When the (11-20) surface of Hg2SSe in P3m1 (6.5 Å film) is calculated with PBE, the ionization energy is 5.7 eV. When ZrSi2-type hafnium disilicide is calculated with PET-OMAD-S (machine-learned potential), the V/N is 16 Å^3/atom. Experimentally, HfSi2 (Cmcm) has a volume of 16.23 Å³/atom (diffraction). When the rhombohedral GdKOSe (11-20) surface in No. 160 (5.8 Å film) is calculated with SevenNet-l3i5 (machine-learned potential), the γ_surf is 0.4 J m-2. We ran HSEsol on a neutral F interstitial in CoF2 in P42/mnm (24-atom cell) and found that its calculated widest band gap in the vicinity of the Fermi level is 3.960 eV, its calculated ε(lowest unoccupied) − ε(highest occupied) is 0.000 eV, its net spin magnetization integrated over the cell is 25 Bohr magnetons and its largest local spin magnetic moment μ_spin is 2.871 Bohr magnetons.